First-principles data

crystal  space group  system  observed  method  result
spinel ZnIn2O4  -  biaxially strained by -1% in the (001) plane  -  PBE  calculated bandgap 1.19 eV
AuCd3  Pm-3m  biaxially strained by +1.6% in the (001) plane  unstrained AuCd3 (P63cm): volume 20.38 Å³/atom (diffraction)  PBEsol  atomic volume 19.3 Å³/atom